Within DFT (r2SCAN), CaKNi4P4 in P4/mmm, no. 123 is found to have a volume of 16.3 A^3/atom. MoOsIrB in P-3m1 was studied in DFT (r2SCAN), where its volume equals 12.8 A^3/atom. NaGdZn6Ni12O32 in Cm was studied in r2SCAN+U, where its volume equals 10.0 A^3/atom. As4MnO7 in P1, no. 1 was studied in r2SCAN+U, where its volume equals 16.2 A^3/atom. Within HSE06+D3, CaCdHInOS3 in R3m, no. 160 is found to have a volume of 17.5 A^3/atom. Within PBE0, Sr16AlHf7O32 in Pm is found to have a volume of 14.9 A^3/atom. Re3Si in P42/n, no. 86 was studied in DFT (r2SCAN), where its volume equals 14.1 A^3/atom. cubic perovskite CsF3Hg in Pm-3m, no. 221 was studied in DFT (r2SCAN), where its volume equals 19.3 A^3/atom. Experimentally, it has a volume of 19.09 Å³/atom (diffraction).